Formula; Space group; System; Functional; Result; experimental value
Pd9Al2Cd; P-3m1; on the lattice of Pd9CdIn2; HISS; density of states within about 0.4 eV of the Fermi energy 0.534 states/eV per atom; -
Ti3NbPdPt; I4/mmm; -; HSE06; "density of states within about 0.4 eV of the Fermi energy 0.800 states/eV per atom; ω_max(Γ) of the simulation cell 294.3 cm^-1"; -
Hf2SnNbSe8; P3m1; -; MS1; density of states within about 0.4 eV of the Fermi energy 0.215 states/eV per atom; -
Ca2AgPtIn4; Amm2; -; r2SCAN+SOC; density of states within about 0.4 eV of the Fermi energy 0.360 states/eV per atom; -
MgSn3O4; Cmcm; at the lattice parameters of MgZn3O4; PBEsol; density of states within about 0.4 eV of the Fermi energy 0.217 states/eV per atom; -
A15 Mo3Ge; Pm-3n; -; LDA; density of states within about 0.4 eV of the Fermi energy 0.516 states/eV per atom; -
Pd10ZnHg; C2/m; -; r2SCAN; "density of states within about 0.4 eV of the Fermi energy 1.121 states/eV per atom; ω_max(Γ) of the simulation cell 214.4 cm^-1; energy of mixing ΔE_mix (reference states: Pd5Zn and Pd5Hg, both in space group C2/m) -0.021 meV/atom"; -
MgZnY4Sc2N2; I4/mmm; -; HSE06; "density of states within about 0.4 eV of the Fermi energy 0.450 states/eV per atom; isotropic shear modulus μ (Hill approximation) 63.30 GPa; Young's modulus E in the Hill approximation 153.0 GPa; ω_max(Γ) of the simulation cell 513.4 cm^-1; Voigt-Reuss-Hill Poisson ratio ν_VRH 0.209; longitudinal wave speed c_L in a polycrystal 6.190 km s⁻¹"; -
V9Ti2Re; Cmmm; -; r2SCAN; density of states within about 0.4 eV of the Fermi energy 1.400 states/eV per atom; -
niobium(IV) oxide; R3m; -; vdW-DF2; density of states within about 0.4 eV of the Fermi energy 0.638 states/eV per atom; -
CrWCu8; P2/m; -; r2SCAN+rVV10; density of states within about 0.4 eV of the Fermi energy 0.508 states/eV per atom; -
HfZrPt2Ga4; Amm2; -; rev-vdW-DF2; density of states within about 0.4 eV of the Fermi energy 0.390 states/eV per atom; -
Sn4SeS5; Pm; -; r2SCAN+rVV10; "density of states within about 0.4 eV of the Fermi energy 0.315 states/eV per atom; ω_max(Γ) of the simulation cell 286.1 cm^-1; energy of mixing ΔE_mix (reference states: Sn2Se3 and Sn2S3, both in space group R-3m) -0.780 meV/atom"; -
Ba2PbGe; C2; -; vdW-DF2; density of states within about 0.4 eV of the Fermi energy 0.483 states/eV per atom; -
MnGa4; Im-3m; +2% biaxial strain in the (111) plane, other dimensions held; r2SCAN; "density of states within about 0.4 eV of the Fermi energy 0.258 states/eV per atom; ω_max(Γ) of the simulation cell 332.9 cm^-1; highest spin magnetic moment among all atomic sites 2.162 Bohr magnetons; elastic strain energy 9.104 meV/atom; mean in-plane stress σ_∥ (positive = tensile) 3.992 GPa"; unstrained MnGa4 (cubic PtHg4 type, Im-3m): ordered moment 0.8 μB (for Mn, 1.5 K, neutron powder diffraction)
In3NPSb; Cm; -; HSE06; density of states within about 0.4 eV of the Fermi energy 0.130 states/eV per atom; -